Formula & Symmetry & System & experiment & Functional & Remark & Result \\
\hline
Ni3 Pt1 Si4 & Pm & +0.75% biaxial strain in the (001) plane & - & SevenNet-l3i5 (machine-learned potential) & - & energy relative to the unstrained cell 0.843 meV/atom; mean in-plane stress, positive in tension 1.370 GPa \\
Co3 Ge1 Ir1 Si3 & R3 & +1% uniaxial strain along [11-20] & - & DFT-PBEsol & - & lattice constant c 7.894 Å; density 9.358 g/cm³; mean distance to the nearest neighbour 2.342 Å; shortest distance from Co to its first shell of neighbours 2.327 Å; longest distance from Co to its first shell of neighbours 2.834 Å; mean transverse strain -0.305 % \\
GeTiO3 & R-3 & - & - & GW (G₀W₀@PBE) & - & calculated smallest direct gap 3.117 eV \\
Ga4AlAs3Sb2 & Cm & -1.6% biaxial strain in the (001) plane & - & SevenNet-l3i5 (machine-learned potential) & - & volume 25.6 Å³ per atom \\
S1 Se1 Sn1 & P3m1 & - & S1 Se1 Sn1 (alloy, P-3m1): band gap 1.59 eV (nanostructure, diffuse reflectance) & r2SCAN+rVV10 & - & calculated band gap 0.84 eV \\
Al1 Ga5 N6 & R3 & - & - & DFT (LDA) & - & hole mass (harmonic mean over directions) 0.469 m_e \\
ordered WS$_{1.25}$Se$_{0.75}$ & Pm & +1% biaxial strain in the (001) plane & - & GFN1-xTB (tight binding) & - & volume 18.0 Å³ per atom \\
Co1 S1 Sb1 & P2$_{1}$3 & -2.4% biaxial strain in the (001) plane, other dimensions held & unstrained Co1 S1 Sb1 (Pbca): band gap 0.69 eV (thermal gap from high-temperature resistivity, Arrhenius fit of resistivity) & PBE0 & - & calculated smallest direct gap 2.228 eV \\
ordered Ga$_{0.75}$Al$_{0.25}$P$_{0.75}$As$_{0.25}$ & R3m & -3% biaxial strain in the (11-20) plane & - & GFN1-xTB (tight binding) & - & energy relative to the unstrained cell 17.43 meV/atom; mean in-plane stress, positive in tension -4.275 GPa \\
SiC & Imm2 & -4.5% biaxial strain in the (001) plane, other dimensions held & - & DFT-PBE & - & mean distance to the nearest neighbour 1.719 Å; shortest distance from C to its first shell of neighbours 1.557 Å; longest distance from C to its first shell of neighbours 1.573 Å \\
Al2 Nb1 Ru4 Ti1 & P4/mmm & - & - & DFT-PBEsol & without LO-TO splitting & highest zone-center phonon frequency 367 cm⁻¹ \\
O6 Sn1 Sr2 Zr1 & P4/m & +1% biaxial strain in the (110) plane & - & DFT-PBEsol & - & volume 13.7 Å³ per atom \\
Ga3 In1 N6 Sc2 & Cm & - & - & DFT-PBE & - & volume 11.5 Å³ per atom \\
Cu4 In3 O8 Sc1 & C2/m & - & - & DFT-PBE & - & formation energy -1.41 eV per atom \\
ordered InSe$_{0.5}$S$_{0.5}$ & P-6m2 & P-6m2 order with 0% unlike pairs & - & PBE+D3(BJ) & - & energy relative to the P-6m2 order with 33% unlike pairs -0.753 meV/atom \\
Pt2 Se1 Te5 Ti1 & P3m1 & - & - & PBE+D3(BJ) & - & density of states within about 0.2 eV of the Fermi level 0.417 states/eV per atom; spin polarisation near the Fermi level 55.14 %; largest spin moment on one atom 0.401 μB \\
Co3 Fe1 & Pm-3m & - & - & r2SCAN+rVV10 & - & bulk modulus 208 GPa \\
Al1 B1 P1 Sb1 & P3m1 & at 4 GPa & - & DFT-PBEsol & - & volume 18.5 Å³ per atom \\
Hf1 Se4 Sn1 & P-3m1 & at 1.5 GPa & - & rev-vdW-DF2 & - & volume 25.2 Å³ per atom \\
Pd2MnNiO4 & C2/m & - & - & DFT-PBE & - & formation energy -0.96 eV per atom \\
ordered Ba$_{0.5}$Ca$_{0.5}$MnBi$_{2}$ & P4mm & - & - & DFT-PBEsol & not the ground state & lattice constant a 4.546 Å; lattice constant c 11.00 Å; density 8.206 g/cm³; mean distance to the nearest neighbour 3.051 Å; shortest distance from Ca to its first shell of neighbours 3.355 Å; longest distance from Ca to its first shell of neighbours 3.421 Å \\
Ba2YGaTe5 & Cmc21 & - & band gap 1.08 eV (powder, diffuse reflectance) & DFT-PBE & - & calculated band gap 0.36 eV \\
Mg2Co3Cu3C2 & P-4m2 & - & - & DFT-PBEsol & - & calculated band gap 0.00 eV \\
β-cristobalite SiO$_{2}$ & I-42d & at 2.5 GPa & SiO2 (P3121) at ambient pressure: volume 12.58 Å³/atom (diffraction) & DFT-PBE & - & volume 14.2 Å³ per atom \\